Calculated properties

hexagonal InPGe (P63/mmc, no. 194) by PET-OMat-S (machine-learned potential) (remark: doubtful: it relaxed to a cell whose proportions differ from the given one's by over 8%) -> cell volume per atom 23.0 Å³ per atom
CaCu3Ti4O12 (Im-3), -0.75% biaxial strain in the (111) plane by PET-OMat-S (machine-learned potential) -> cell volume per atom 10.3 Å³ per atom [measured: unstrained CaCu3Ti4O12 (Im-3): volume 10.15 Å³/atom (diffraction)]